First-principles data

DFT (r2SCAN) predicts that Zr$_3$In$_2$Al (P4/mmm) has a computed E$_{gap}$ of 0.00 eV.
DFT (r2SCAN) gives CaPd3B (P4mm) an atomic volume of 15.6 Å³ per atom.
PET-OMAD-S (machine-learned potential) gives CsPSSe$_2$ (Immm) a G$_{VRH}$ of 4.13 GPa, a Young's modulus (Voigt–Reuss–Hill average) of 10.56 GPa, a ν (Hill average) of 0.279, a longitudinal sound speed in the polycrystalline material of 1.907 km/s, an isotropic aggregate V$_S$ of 1.056 km/s and an elastic Debye temperature θ$_D$ of 110.6 K.
DFT (r2SCAN) gives ZrZnAl$_2$ (P4/mmm) a ρλ product along [001] of 14.33 10⁻¹⁶ Ω m².
DFT (r2SCAN) predicts that TiMoGeC$_3$ (P3m1) has a lowest zone-centre optic mode frequency (negative when imaginary) of 64.60 1/cm.
TM predicts that RbK2NaCl4 (P2/m) has an E$_{form}$ of -2.00 eV per atom.
DFT (r2SCAN) gives NiSc (Pm$\bar{3}$m) an a-axis lattice constant of 3.149 Å, a ρ of 5.510 g/cm^3, a mean nearest-neighbour distance of 2.727 Å and an average distance from Ni to its 8 nearest neighbors of 2.727 Å. In experiments on it, a = 3.171 Å (polycrystal, X-ray diffraction).
PET-OMat-S (machine-learned potential) gives Ti2CoRuPt2Al2 (C222) (remark: doubtful: it relaxed to a cell whose proportions differ from the given one's by over 8%) an E$_{form}$ of -0.83 eV per atom.
rSCAN gives Nb$_2$PtAu (P4/mmm) an atomic volume of 16.7 Å³ per atom.
M11 predicts that Rb$_2$NaLiSe$_2$ (P$\bar{4}$m2) (at the lattice parameters of Cs$_2$NaLiSe$_2$) has a computed E$_{gap}$ of 7.02 eV.
DFT (r2SCAN) gives ScRhNiCd (F-43m) a lowest zone-centre optic mode frequency (negative when imaginary) of 145.3 1/cm.
rVV10 predicts that MgPbS$_2$ (P6$_3$mc) has a hole eff. mass (directional harmonic avg.) of 0.940 mₑ, a G$_{VRH}$ of 12.87 GPa, a Young's modulus (Voigt–Reuss–Hill average) of 35.06 GPa, a second-order elastic constant C$_{11}$ of 63.29 GPa and a second-order elastic constant C$_{12}$ of 36.27 GPa.
DFT (PBEsol) gives BaTiAsPS$_8$ (P3) an E$_{form}$ of -0.76 eV per atom.
r2SCAN+D3(BJ) gives gamma-InSe (R3m) (-3% biaxial strain in the (0001) plane) a lowest zone-centre optic mode frequency (negative when imaginary) of 40.08 1/cm, a lattice thermal conductivity at room temperature, averaged over x, y and z of 8.652 W/(m K), a κ$_{ph}$(300 K) perpendicular to the c axis of 12.21 W/(m K), a lattice thermal conductivity κ$_L$ along c at room temperature of 1.532 W/(m K) and a directionally averaged lattice thermal conductivity at room temperature without isotope scattering of 8.839 W/(m K). Experiment gives unstrained InSe (γ, R3m) a thermal conductivity of 0.76 W/(m K) (along c), a thermal conductivity of 8.5 W/(m K) (in the basal plane) and a thermal conductivity of 1.74 W/(m K) (along c).
HISS+SOC predicts that Cd$_4$Zn$_2$Al (I4/mmm) (at the lattice parameters of Au$_4$Zn$_2$Al) has an average DOS within approximately ±0.2 eV of the Fermi level of 0.283 states/eV per atom.
DFT (r2SCAN) gives NaAgLi$_2$ZrO$_4$ (Cm) a computed E$_{gap}$ of 1.95 eV.